DFT results

formula	symmetry	case	method	remark	calculated band gap [eV]	experimental value
In5P4As	I-4m2	(001) in-plane biaxial strain of +0.75%	PBE+D4	-	0.27	-
ZrWO5	Pm	(001) in-plane biaxial strain of -1%	PBE0@PBE	-	3.07	-
Sc2InN3	Immm	pressurized to 2 GPa	HSEsol	-	2.19	-
KAlHf2O6	P4/mmm	-	hybrid DFT (HSE06)	-	1.28	-
cubic perovskite KTaO3	-	-	HSEsol	-	3.43	band gap 3.5 eV (perovskite, approximate)
AlInN2	R-3m	ε_[0001] = +0.75%, uniaxial	HSE06@PBE	-	3.21	Al0.5In0.5N (alloy, wurtzite, P63mc): optical gap 2.56 eV (film, sputtered on sapphire, degenerate n-type 10^20-10^21 cm-3, Burstein-Moss shifted)
zinc-blende InP	F-43m	-	HSE06@PBE	-	1.09	band gap 1.35 eV (sphalerite, at Γ)
cubic perovskite BaTiO3	-	-	hybrid DFT (HSE06)	-	3.03	band gap 3.41 eV (thermal gap from high-temperature equilibrium conductivity (above 600 C), conductivity minimum vs PO2)
SnPb7S2Se6	Pm	-	HSE06@PBE	-	0.46	-
SnAs	Fm-3m	at the lattice parameters of SnP	AM05	-	0.00	-
GaAlN2	P3m1	-	hybrid DFT (HSE06)	-	4.22	-
WMoS4	P-6m2	-	r²SCAN+D3(BJ)-ATM	-	0.99	WMoS4 (alloy, P63/mmc): band gap 1.4 eV (photoluminescence at ambient conditions)
tetragonal ZrO2	-	-	GW (G₀W₀@PBE)	-	5.55	band gap 5.8 eV (tetragonal)
CsAuTe	Pmma	-3.6% equibiaxial strain in (001), other strain components zero	HSE06@PBE	-	1.28	-
GeSi3C3Sn	Cm	-	DFT (PBEsol)	-	0.00	-
Cd2AsI	R3m	at the lattice parameters of Cd2AsBr	hybrid DFT (HSE06)	-	0.69	-
GeSi4C5	I-4	at the lattice parameters of SnSi4C5	PBE+D3(BJ)	-	1.52	-
BaPbZr2O6	Pmm2	(100) in-plane biaxial strain of +3%	DFT (PBEsol)	-	3.39	-
InGaAlAs3	P3m1	on the lattice of InGaAlP3	HSE03	-	1.35	-
Sr2TiMnO6	P4/mmm	-	PBE+U	not the ground state	0.00	-
trigonal Te	-	+1.5% equibiaxial strain in (10-10), other strain components zero	GW (G₀W₀@PBE)	-	0.41	unstrained Te (P3221): band gap 0.32 eV
MgCd2ZnS4	P3m1	ε_[11-20] = -3.6%, uniaxial	PW91	-	1.51	-
Lu2Ge2O5	P-3m1	-	HSE06@PBE	-	1.64	-
SrZnAsI	Pmm2	-	HSE06@PBE	-	1.58	-